Computed values

According to WC, the (1 1 0) facet of CaLa in #129 (10.5 Å film) has a calculated band gap of 0.00 eV.

According to HSE, the (1 1 0) facet of AgHS in #40 (10.8 Å film) has a calculated band gap of 2.60 eV.

At the HISS+SOC level, Rb₃Cd₂Cl₇ in #139 shows a calculated band gap of 4.53 eV.

At the MS1 level, Ba4SrZn5 in P4/mmm shows a calculated band gap of 0.00 eV.

At the HISS level, the (001) surface of ZrPdSb in Pnma (15.8 Å film) shows a calculated band gap of 0.00 eV.

As measured, Se (hexagonal selenium, P3121) has a band gap of 1.8 eV (quoted experimental value). According to r²SCAN, selenium (Se) in #221 has a calculated band gap of 0.00 eV.

According to HISS, the (0 0 1) facet of Ca₄Mg in #114 (11.5 Å film) has a calculated band gap of 0.00 eV.

According to HSE, the (1 0 0) facet of Zr₃S in #82 (10.7 Å film) has a calculated band gap of 0.00 eV.

According to HSE, AgInSeSO₈ in #8 has a calculated band gap of 3.57 eV.

According to HSEsol, the (100) surface of Pt2Cu5Ge in Pbam (13.1 Å film) has a calculated band gap of 0.00 eV.

According to GGA-PBEsol, Sr4Pd2Au in R-3m has a calculated band gap of 0.00 eV.

According to r2SCAN+SOC, the (1 0 0) facet of SrMg₄Ga₂ in #65 (11.3 Å film) has a calculated band gap of 0.00 eV.

According to HISS+SOC, the (010) surface of Al3B2P4As in Cm (3.6 Å film) has a calculated band gap of 2.69 eV.

According to HSE, a film with its surfaces parallel to the (001) planes of CaInF₆ (about 13 Å thick, with Br for the outermost F) has a calculated band gap of 0.00 eV.

According to r²SCAN, the (0 0 1) facet of ScW in #129 (22.5 Å film) has a calculated band gap of 0.00 eV.

According to HSEsol, the (1 0 0) facet of V₄Cr₅ in #139 (8.6 Å film) has a calculated band gap of 0.00 eV.

According to HISS, the (0001) facet of MnFe₂Ni₂ in #166 (8.0 Å film) has a calculated band gap of 0.00 eV.

According to HISS, Fe3Ni4Al in I4/mmm has a calculated band gap of 0.00 eV.

At the HSE03 level, the (1 1 0) facet of ScZr₂Fe in #62 (7.7 Å film) shows a calculated band gap of 0.00 eV.

According to vdW-DF-cx, the (112̄0) facet of Cd₃S₂Te in #156 (4.3 Å film) has a calculated band gap of 2.34 eV.

According to HSE06+D3(BJ), a nanosheet of TiSbSe₄ in #12 (3 layers) has a calculated band gap of 0.00 eV.

At the HISS level, the (1 0 0) facet of LaRhGa₃ in #107 (4.3 Å film) shows a calculated band gap of 0.00 eV.

According to HSE, Cs₂NaVO₄ in #11 has a calculated band gap of 5.69 eV.

According to HSE, the (0 1 0) facet of ordered Ge₂.₅Si₁.₅C in #44 (3.6 Å film) has a calculated band gap of 0.00 eV.

According to HSE, the (1 1 0) facet of VPd₅Cu₄ in #123 (8.5 Å film) has a calculated band gap of 0.00 eV.

At the HSE level, a film with its surfaces parallel to the (101̄1) planes of hafnium diboride (HfB₂) (about 15 Å thick, with Ti for the outermost Hf) shows a calculated band gap of 0.00 eV.

According to HSE, anti-ReO3-type sodium nitride has a calculated band gap of 0.00 eV.

At the PBEsol+DMFT level, VNi₆Ge₆ in #191 shows a calculated band gap of 0.00 eV.

At the HSE level, SrCa₅Se₆ in #12 shows a calculated band gap of 3.02 eV.

At the HSE level, ordered InAs₀.₄P₀.₄Sb₀.₂ in #1 shows a calculated band gap of 0.68 eV.

According to GW (G0W0@r2SCAN), KLi₂Sb in #59 has a calculated band gap of 1.92 eV.

At the PBEsol+DMFT level, a film with its surfaces parallel to the (001) planes of Cr₂TeO₆ (about 9 Å thick) shows a calculated band gap of 0.93 eV.